Calculated properties

Compound	Symmetry	Case	experiment	Theory	Remark	Mean electron effective mass [m_e]
HfO8TiZr2	#6	-3% (001) biaxial strain	-	GGA-PBE	-	2.22
NaAlTe2	I4/mcm	-	-	GGA-PBEsol	-	0.28
MgO6Sn5	#99	+1.5% (001) biaxial strain	-	rev-vdW-DF2	-	0.39
AlBiO3	#160	-	-	r²SCAN	-	0.32
Al2AsPO8	P222	-	-	optB88-vdW	-	0.78
tetragonal strontium titanium oxide	-	-	electron mass 1.5 m_e (single crystal, quantum oscillations)	AM05+U	-	0.65
HfO6Sr2Ti	#12	-	-	GGA-PBEsol	-	0.72
silicon monophosphide	-	two-dimensional crystal	-	GGA-PBEsol	-	0.25
10H-zinc(II) sulfide	-	+1.6% (0001) biaxial strain	unstrained ZnS (phase not stated): electron mass 0.27 m_e	r²SCAN	-	0.19
AsGa3P2	#156	-	-	rSCAN	doubtful	0.20
barium aluminum tantalate	#225	-	-	GGA-PBEsol	-	0.82
BaHfO6SrTi	#47	ε_[001] = -0.75%, uniaxial	-	GGA-PBEsol	doubtful: the result may have an error that comes from the set-up or the analysis	0.66
ordered Sc0.6In0.4N	#139	+1.5% (110) biaxial strain	-	GGA-PBEsol	doubtful: the gap is so narrow that the bands may be inverted	0.24
Se8Sn3Zr	#164	-1.5% (0001) biaxial strain	-	r²SCAN	-	0.50
SnZnTe2	P-6m2	-	-	rev-vdW-DF2	doubtful: the gap is so narrow that the bands may be inverted	0.40
W2MoS5Se	Cm	-2% uniaxial strain along [010]	-	PBE+D3(BJ)	doubtful	0.53
AgAuS	#63	+1.5% (001) biaxial strain	-	GGA-PBEsol	-	0.10
InGaN2	Pmn21	-2% biaxial strain in the (001) plane	-	GGA-PBE	-	0.06
Ba3N2O12Si6	#147	ε_[1-100] = -1%, uniaxial	-	r²SCAN	-	0.51
3C-gallium(III) phosphide	-	ε_[110] = +1%, uniaxial	unstrained GaP (zincblende, F-43m): electron mass 0.35 m_e (X minimum)	DFT-LDA	-	0.30
thallium gallium sulfide	#187	-	-	PBE+rVV10L	-	0.08
tetragonal Ruddlesden-Popper Hf2O7Sr3	-	uniaxial ε_[110] = +2%, ε⊥ = 0	-	GGA-PBEsol	-	0.50
zinc-blende Si0.5Sn0.5	-	-	-	optB88-vdW	-	0.03
ordered Hf0.75Zr0.25Se2	#111	-	-	RPBE	-	0.43